With PBE+D3(BJ), we obtain for Mo3S8W (Pmm2, no. 25) (biaxially strained by +1.6% in the (010) plane) a volume of 17.8 Å³ per atom.
Calculations on L12 Ga3Sc with DFT (PBE) yield a volume of 17.5 Å³ per atom. Experiment gives it a volume of 17.17 Å³/atom (diffraction).
With DFT (PBEsol), we obtain for MoGe (P213) (+2% biaxial strain in the (001) plane) a volume of 15.5 Å³ per atom.
Calculations on Fe3Ni4Pd3Pt2 (P2/m, no. 10) with EAM (force field) yield a volume of 12.6 Å³ per atom.
Calculations on cadmium oxide (Fm-3m, no. 225) with DFT (PBE) yield a volume of 13.7 Å³ per atom. In the lab, it shows a volume of 12.95 Å³/atom (diffraction).
Calculations on Nb2Si3C5 (R3m) (-2% uniaxial strain along [0001]) with PET-OMAD-S (machine-learned potential) yield a volume of 11.7 Å³ per atom.
With SevenNet-0 (machine-learned potential), we obtain for C6Ta5Ti (C2/m, no. 12) (biaxially strained by -2.4% in the (001) plane) a volume of 10.8 Å³ per atom.
With PET-OMat-S+D3(BJ) (machine-learned potential), we obtain for GaIn3SSe3 (P3m1, no. 156) (biaxially strained by -2.4% in the (0001) plane) a volume of 26.4 Å³ per atom.
With DFT (PBEsol), we obtain for SrYCoO4 (Cmcm) (Amm2 order with 78% unlike pairs) a volume of 11.7 Å³ per atom.
With PBE+D3(BJ), we obtain for S3TaTeZr (P3m1, no. 156) a volume of 21.2 Å³ per atom.
Calculations on Ga3Ge2 (P4/mbm, no. 127) with DFT (PBE) yield a volume of 20.1 Å³ per atom.
With DFT (PBEsol), we obtain for hafnium titanate (C2, no. 5) (biaxially strained by -1% in the (001) plane) a volume of 12.5 Å³ per atom.
With DFT-LDA, we obtain for rock-salt HfN (Fm-3m) a volume of 11.1 Å³ per atom. When it is measured, the volume is 11.53 Å³/atom (diffraction).
Calculations on K2NbBiO6 (Fm-3m) with SevenNet-l3i5 (machine-learned potential) yield a volume of 14.3 Å³ per atom.
Calculations on CsKH2 (R-3m) with PET-OMat-S (machine-learned potential) yield a volume of 27.9 Å³ per atom.
Calculations on PbS2Sn (R3m, no. 160) with rev-vdW-DF2 yield a volume of 31.6 Å³ per atom.